Simulation summary

Crystal	Symmetry	Case	Method	Remark	Formation energy [eV per atom]	experiment
Cr5Te6Se2	C2/m	-	DFT-PBEsol	-	-0.22	-
Ti$_2$Fe$_2$RhCuAl$_2$	P-4m2	-	DFT (r2SCAN)	doubtful: it includes the strain energy of another functional's geometry	-0.46	-
Cu$_7$Pb	Fm-3m	-	DFT-PBEsol	-	0.19	-
Ge$_5$Se$_5$S	Cm	-	hybrid DFT (HSE06)	doubtful: it includes the strain energy of another functional's geometry	-0.13	-
LaPd$_4$Zn	F-43m	-	DFT-PBEsol	-	-0.59	-
Pt$_3$AgAu	P1	-	N12	doubtful: it includes the strain energy of another functional's geometry	0.00	-
CrMnPt$_6$	P4/mmm	-	DFT-PBEsol	-	-0.26	-
TaW2Ti4Cu2	C2/m	-	DFT (r2SCAN)	-	0.08	-
CuCo$_4$NiGa$_2$	R-3m	-	DFT-PBEsol	-	-0.10	-
Nb$_2$CoAl$_3$	R-3m	-	SevenNet-l3i5 (machine-learned potential)	-	-0.47	-
KLiAgAs	R3m	-	DFT (r2SCAN)	-	-0.48	-
BaAg2MnS4	I222	-	WC	doubtful: it includes the strain energy of another functional's geometry	-0.73	-
Ti$_4$ReCo	Cmmm	-	DFT (r2SCAN)	-	-0.26	-
rutile GeO2	P42/mnm	-	optPBE-vdW	-	-1.78	formation enthalpy = -580.1 kJ/mol (298.15 K)
C$_{12}$Cl$_8$N$_4$S$_2$	C2/m	-	HSE06+D3(BJ)	-	0.27	-
cinnabar (mercury(II) sulfide)	-	-	DFT (LDA)	-	-0.24	formation enthalpy = -58.2 kJ/mol, or -0.302 eV/atom (α (cinnabar), 298 K)
NaLa$_2$TlSe$_3$S	C2/m	50% unlike-species pairs, C2/m ordering	DFT-PBEsol	-	-1.57	-
TiAgCu2	Pmm2	-	r2SCAN+rVV10	doubtful: it includes the strain energy of another functional's geometry	0.13	-
SrCaNI	P63mc	-	BEEF-vdW	-	-1.24	-
Al$_2$B$_3$As$_3$Sb$_2$	Imm2	-	SG4	doubtful: it includes the strain energy of another functional's geometry	0.24	-
Ti2Al3Pt3	R-3m	-	DFT-PBEsol	-	-0.72	-
Cd2SiTe4	I-42m	-	hybrid DFT (HSE06)	-	-0.37	-
Zr$_6$RuCd$_2$	P-62m	-	WC	doubtful: it includes the strain energy of another functional's geometry	-0.18	-
Hf$_4$Se	Pm-3m	-	SCAN+rVV10	-	0.04	-
Fe$_2$Sb$_3$	R-3c	-	SevenNet-0 (machine-learned potential)	doubtful: it relaxed to a cell whose proportions differ from the given one's by over 8%	-0.06	-
Hg$_3$STe$_2$	P1	-	MACE-MPA-0 (machine-learned potential)	-	-0.12	-
Pb$_2$Sn$_2$HgS$_5$	Cm	62% unlike-species pairs, Cm ordering	DFT (r2SCAN)	-	-0.47	-
Hf3S4SeTe	P3m1	-	PET-MAD-S 1.6 (machine-learned potential)	doubtful: it includes the strain energy of another functional's geometry	-1.63	-
weberite-type La3TaO7	Cmcm	-	DFT-PBEsol	-	-3.47	-
Cu$_2$Bi$_2$O$_7$	C2/m	-	WC	doubtful: it includes the strain energy of another functional's geometry	-0.49	-
InAsF6	R-3	-	SevenNet-l3i5 (machine-learned potential)	-	-2.14	-
Nb$_2$VAu$_2$	I4/mmm	-	MS-PBEl	-	-0.20	-